crystal, space group, system, expt., functional, volume [Å³ per atom]
niobium phosphide, P-6m2, -, -, PET-OMat-S (machine-learned potential), 16.2
zinc-blende mercuric telluride, -, -, volume = 33.85 Å³/atom (diffraction), r2SCAN+SOC, 35.4
ordered Mg0.75Zn0.25O, Pm-3m, -, -, r²SCAN, 9.4
zirconium niobium nitride (ZrNbN2), P4/mmm, +0.75% uniaxial strain along [100], -, PBE, 11.5
In3GaSe3S, P3m1, -, -, PBE+D3(BJ), 27.4
cesium silver yttrium iodide (Cs2AgYI6), Fm-3m, -, -, SevenNet-l3i5 (machine-learned potential), 45.3
K2TaNbO6, Pm, +3% uniaxial strain along [001], -, PET-OMat-S (machine-learned potential), 13.6
wurtzite AlSb, P63mc, +2.4% biaxial strain in the (0001) plane, unstrained AlSb (F-43m): volume = 28.86 Å³/atom (diffraction), PBE+D4, 30.2
ordered Mg0.5Zn0.5O, Pmn21, +1% biaxial strain in the (001) plane, -, rigid-ion Morse (force field), 12.3
WSO6, P4mm, -, -, PET-OMat-S (machine-learned potential), 12.3
scandium indium aluminum nitride (Sc2In3AlN6), Fmmm, -, -, PBE, 11.9
ordered Sn0.5Si0.5O2, P21, -, -, PBE, 18.7